Computed values

Q: What does r²SCAN give for Ta2W2GeSi7 (space group Pm, monoclinic) ((2,2) superlattice)?
A: The volume is 14.2 Å³/atom.

Q: What does SevenNet-l3i5 (machine-learned potential) give for Hf4H7O (space group P-43m)?
A: The volume is 9.5 Å³/atom.

Q: What does PBE+D3(BJ) give for ZrSnSe4 (space group C2/m, monoclinic)?
A: The volume is 25.2 Å³/atom.

Q: What does PET-OMAD-S (machine-learned potential) give for SnPbCSi (space group Pmm2, orthorhombic) ((1,1) superlattice)?
A: The volume is 22.3 Å³/atom.

Q: What does GGA-PBE give for YCuZnP2 (space group P3m1, trigonal)?
A: The volume is 17.9 Å³/atom.

Task: estimate the PBE+D3 result for fcc lanthanum (space group Fm-3m, cubic).
Answer: volume 34.7 Å³/atom
Experimentally, La (Fm-3m) has a volume of 37.30 Å³/atom (diffraction).

Task: estimate the PBE+D3(BJ) result for CaMgCd2Cl8 (space group P2_1/m, monoclinic) ((2,2) superlattice).
Answer: volume 24.7 Å³/atom

Task: estimate the RPBE result for alpha-Ti (space group P63/mmc).
Answer: volume 17.8 Å³/atom
Experiment gives Ti (P63/mmc) a volume of 17.64 Å³/atom (diffraction).

Q: What does SevenNet-0 (machine-learned potential) give for tungsten mononitride (WN) (space group P6_3/mmc, hexagonal)?
A: The volume is 10.4 Å³/atom.
Experimentally, WN (P-6m2) has a volume of 10.23 Å³/atom (diffraction).

Task: estimate the PET-OMat-S (machine-learned potential) result for W2VCrN4 (space group P2/m, monoclinic) ((1,1) superlattice).
Answer: volume 9.4 Å³/atom

Q: What does GGA-PBE give for Al2AsP (space group P3m1) (1 + 1 superlattice)?
A: The volume is 22.1 Å³/atom.

Task: estimate the MACE-MPA-0 (machine-learned potential) result for ZnHfO3 (space group R-3c, rhombohedral).
Answer: volume 12.1 Å³/atom

Q: What does PBE+D3(BJ) give for Cs2Na2TeS (space group P4mm, tetragonal) ((1,1) superlattice)?
A: The volume is 34.1 Å³/atom.

Q: What does GGA-PBE give for NaBiSe2 (space group P3m1, trigonal)?
A: The volume is 34.4 Å³/atom.

Task: estimate the GGA-PBEsol result for Nb2Mo3W3 (space group R-3m) (2 + 2 superlattice).
Answer: volume 15.9 Å³/atom

Task: estimate the SevenNet-0 (machine-learned potential) result for Li2CuHgSb2 (space group P3m1, trigonal) ((1,1) superlattice).
Answer: volume 21.2 Å³/atom

Q: What does GGA-PBEsol give for MoWB8 (space group Pmmm, orthorhombic) ((1,1) superlattice)?
A: The volume is 8.4 Å³/atom.

Task: estimate the SevenNet-0+D3(BJ) (machine-learned potential) result for AlGaN2 (space group P3m1, trigonal) ((2,2) superlattice).
Answer: volume 10.9 Å³/atom

Task: estimate the GGA-PBEsol result for MgCdO2 (space group P4/mmm, tetragonal).
Answer: volume 11.6 Å³/atom

Task: estimate the MEAM (force field) result for CoPd (space group P-6m2, hexagonal) ((1,1) superlattice).
Answer: volume 13.2 Å³/atom

Task: estimate the r²SCAN result for SrCaN (space group P2/c) (2 + 2 superlattice).
Answer: volume 27.1 Å³/atom

Task: estimate the GGA-PBEsol result for CrSiMo2N4 (space group P-6m2, hexagonal) ((1,1) superlattice).
Answer: volume 8.9 Å³/atom

Task: estimate the GGA-PBEsol result for IrPt (space group R-3m) (2 + 2 superlattice).
Answer: volume 14.6 Å³/atom

Task: estimate the MACE-MPA-0 (machine-learned potential) result for Ta2ZrNbSi3Ge (space group Pm) (1 + 1 superlattice).
Answer: volume 16.8 Å³/atom